First-principles data

Formula; Space group; Case; measured; Theory; Remark; Result
monoclinic C2H6Hg; P2_1/c; at 2 GPa; -; DFT-LDA; -; directionally averaged hole effective mass (harmonic mean) 1.734 m_e
tetragonal Zr3Mn2Pd; P4/mmm; -; -; AM05; doubtful: the average over energy may be far from the value at the Fermi level itself, and can even change the other way; N(E) within ~0.2 eV of E_F 0.604 states/eV per atom
Y2VCo2; Immm; -; -; PET-OMat-S (machine-learned potential); -; "Voigt–Reuss–Hill shear modulus 37.83 GPa; Hill-averaged Young's modulus 99.40 GPa; Poisson's ratio (Voigt–Reuss–Hill average) 0.314; isotropic aggregate V_P 4.715 km/s; polycrystalline shear wave velocity 2.456 km/s; θ_D^el 310.2 K"
hexagonal CuCNS; P6_3mc; -4.5% uniaxial strain along [11-20]; unstrained CuCNS (Pbca): volume = 16.53 Å³/atom (diffraction); HSE06 hybrid DFT; -; volume per atom 17.6 Å³/atom
hexagonal CsGdO2; P6_3/mmc; -; -; DFT (PBEsol); -; volume per atom 18.5 Å³/atom
monoclinic C2H2N6O4; P2_1/c; at 4 GPa; -; rVV10; -; wavenumber of the lowest-lying optical phonon at the Brillouin zone centre (negative if imaginary) 48.05 cm⁻¹
tetragonal Sr4MgTe5; I4/mmm; -; -; HSE06 hybrid DFT; -; theoretical direct band gap 2.247 eV
tetragonal Cs2Cd2SbBi; P4mm; -; -; PET-OMAD-S (machine-learned potential); without LO-TO splitting; ω_max(Γ) 129 cm⁻¹
monoclinic ZrSeS4; P2/m; -; -; HSE06+D3; -; theoretical bandgap 1.41 eV
zinc-blende SrO; -; -; SrO (NaCl type, Fm-3m): formation enthalpy = -592 kJ/mol (298 K); DFT (PBEsol); -; E_form -2.65 eV/atom
monoclinic Mn6S4SeTe; Cm; +1.5% uniaxial strain along [001], other dimensions held; -; HSE06 hybrid DFT; not the ground state; net magnetization 2.50 μ_B/atom
TmInTe2; R-3m; -; -; MACE-MPA-0 (machine-learned potential); without LO-TO splitting; ω_max(Γ) 137 cm⁻¹
CdZn6Se7; R3m; -; -; HSE06 hybrid DFT; -; electron effective mass 0.13 m_e
orthorhombic ReCr5; Cmmm; -; -; revTPSS; -; N(E) within ~0.2 eV of E_F 0.903 states/eV per atom
wollastonite-type CaGeO3; -; +0.8% biaxial strain in the (001) plane; -; DFT (PBEsol); -; "strain-induced change in total energy 0.756 meV/atom; average in-plane normal stress (+ tensile, − compressive) 1.290 GPa"
Cs4Ag2PAs; Amm2; -; -; PET-MAD-S 1.6 (machine-learned potential); without LO-TO splitting; ω_max(Γ) 278 cm⁻¹